- Al3PSb2 (P3m1): DFT (PBEsol) ΔHf -0.2 eV atom⁻¹
- zinc blende AlP, -2.4% (111) biaxial strain: PBEsol on HSE06 bands with spin–orbit coupling μn (directional avg., T = 300 K) 564.1 cm2/V·s, mean electron mobility in the plane of strain at room temperature 503.8 cm2/V·s, electron drift mobility at room temperature, perpendicular to the strain plane 684.7 cm2/V·s, μh (300 K, directional average) 157.0 cm2/V·s, average μh in the strain plane at room temperature 207.2 cm2/V·s, hole mobility perpendicular to the strained plane at room temperature 56.40 cm2/V·s; vs experimental value: unstrained AlP (F-43m): electron mobility = 80 cm²/(V s) (295 K, Hall mobility)
- Ag2TaPO6 (P-1): r2SCAN meta-GGA CBM effective mass 0.64 m0
- Hf4RhAu (P4/mmm): HSE06 hybrid DFT cell volume per atom 20 Å3/atom